Calculations on Re2MoO9 [P4/mmm] with DFT (LDA) yield a volume of 13.1 A^3/atom.
With rSCAN, we obtain for α-tin monoxide [P4/nmm] ((001) biaxial strain, ε = -0.8%) a density of states N(E) averaged over approximately E_F ± 0.2 eV of 0.032 states/eV per atom.
With LAK, we obtain for Nb2CN [P-3m1] ((0001) biaxial strain, ε = -1%) a density of states N(E) averaged over approximately E_F ± 0.2 eV of 0.405 states/eV per atom, an E_strain of 4.802 meV per atom and a ⟨σ_∥⟩ (tension positive) of -6.829 GPa.
With HSE06@PBE, we obtain for Ba2LaNbS6 [C2/m] a theoretical smallest direct gap of 1.861 eV.
In the lab, PbI2 (CdI2 type, P-3m1) shows a shear modulus of 6.59 GPa (298 K, Hill average of single-crystal elastic constants, Brillouin scattering). Calculations on 6H-PbI2 [P3m1] with r2SCAN+rVV10 yield a Hill shear modulus of 6.84 GPa, an E_Hill of 17.67 GPa, an elastic modulus C11 of 26.27 GPa, an elastic modulus C12 of 10.49 GPa and an elastic modulus C13 of 9.12 GPa.
With PET-OMAD-S+D3(BJ) (machine-learned potential), we obtain for Ga2AlAs2Sb [Cm] (uniaxially strained by -2.25% along [001]) a volume of 23.7 A^3/atom.
Calculations on α-TiNBr [Pmmn] with PBE+D3(BJ) (remark: without LO-TO splitting) yield a highest-frequency Γ mode without LO–TO splitting of 643 cm⁻¹.
With DFT-PBE, we obtain for In2GaAlSb4 [P3m1] ((11-20) biaxial strain, ε = -1.2%) an out-of-plane strain normal to (11-20) of 0.846 %.
Calculations on Ni4TiGeO8 [F-43m] with RPBE (remark: not the ground state) yield a net spin moment of 0.57 μB per atom.
Calculations on ZrTi3O8 [Cm] ((100) biaxial strain, ε = -1%) with GFN1-xTB (tight binding) yield a volume of 11.2 A^3/atom.
With mBJ, we obtain for Cu3Sc2AlO6 [C2/m] a theoretical smallest direct gap of 2.394 eV.
With DFT-PBEsol, we obtain for V4Al2CO [P-3m1] a density of states at the Fermi level of 0.607 states/eV per atom.
Calculations on WMoP3Bi [Cm] with DFT-r2SCAN yield a mean distance d_avg of the 4 nearest atoms from the Bi site of 2.730 Å.
Calculations on AlB3N4 [Pmm2] (at 6 GPa) with HSE06@PBE yield a theoretical smallest direct gap of 4.351 eV.
With DFT-r2SCAN, we obtain for Ge2BiSb3Te8 [C222] a volume of 32.3 A^3/atom.
With PBE+D3(BJ), we obtain for W4Se5Te3 [Cm] a shortest bond length from Te to its first coordination sphere of 2.711 Å and a maximum first-shell bond length around tellurium of 2.724 Å.
With DFT-PBE, we obtain for CoNiGeSi [Pm] ([100] axis strained by -2.4%, remaining dimensions unchanged) a density of states N(E) averaged over approximately E_F ± 0.2 eV of 0.339 states/eV per atom, an E_strain of 6.558 meV per atom and an applied uniaxial stress (σ > 0 for tension) of -6.808 GPa.
As measured, unstrained AsF5 (P63/mmc) has a volume of 15.42 Å³/atom (diffraction). With DFT (LDA), we obtain for arsenic pentafluoride (AsF5) [I4/m] ((001) biaxial strain, ε = -0.8%) a volume of 11.7 A^3/atom.
Experimentally, PtCo (P4/mmm) has an ordered moment of 1.7 μB (for Co, on a powder). Calculations on L10 PtCo with revTPSS (remark: not the ground state) yield a density of states N(E) averaged over approximately E_F ± 0.4 eV of 1.196 states/eV per atom and a maximum spin magnetic moment on a single atom of 1.647 μ_B.
With DFT-PBEsol, we obtain for AlPb2TaO6 [Pmm2] a formation energy from the elements of -2.27 eV atom⁻¹.
Calculations on Cd2HgS2Se [P3m1] (at 2 GPa) with DFT-PBE (remark: doubtful: the gap is so narrow that the bands may be inverted) yield a harmonic average of the effective mass of holes over crystal directions of 0.124 m_0.
Measurements on SrTiO3 (Pm-3m) find a density of 5.1 g/cm³ (synthetic, specific gravity). Calculations on SrTiO3 [P4mm] with DFT-PBEsol yield a crystal density of 5.147 g/cm^3, a mean nearest-neighbour distance of 2.078 Å, a length of lattice vector a of 3.894 Å, a c of 3.905 Å and a minimum distance from Ti to any other atom of 1.890 Å.
Calculations on a sheet of WReS4 with DFT-PBE yield a density of states N(E) averaged over approximately E_F ± 0.2 eV of 0.242 states/eV per atom.
Experiment gives SnSSe (alloy, P-3m1) a band gap of 1.59 eV (nanostructure, diffuse reflectance). With HSE06@PBE, we obtain for SnSSe [C2/m] a theoretical E_gap of 1.46 eV.
With DFT-PBE, we obtain for HfSiO4 [F-43m] (-1.5% biaxial strain in the (001) plane) a theoretical smallest direct gap of 4.756 eV.
With PBE+U, we obtain for YPb2Mn3O8 [P4/mmm] a volume of 12.9 A^3/atom.
Calculations on MnFe2Co4Ni5 [Pmm2] with MACE-MPA-0 (machine-learned potential) yield a volume of 11.3 A^3/atom.
With DFT-PBEsol, we obtain for Sc2CO [P-6m2] a density of states N(E) averaged over approximately E_F ± 0.2 eV of 0.079 states/eV per atom.
With DFT-PBE, we obtain for La2TiRuO6 [P4/mmm] a volume of 12.5 A^3/atom.
Calculations on MoHfP2 [P-3m1] with DFT (LDA) yield a volume of 15.3 A^3/atom.
With DFT-PBE, we obtain for CdGeN2 [R3m] (+1% biaxial strain in the (0001) plane) a theoretical E_gap of 0.00 eV.
With MACE-MPA-0 (machine-learned potential), we obtain for Ba3Zr2Te7 [I4/mmm] a Hill shear modulus of 15.97 GPa, an E_Hill of 42.43 GPa, an elastic modulus C11 of 74.85 GPa, an elastic modulus C12 of 23.04 GPa, an elastic modulus C13 of 27.93 GPa and an elastic modulus C33 of 64.13 GPa.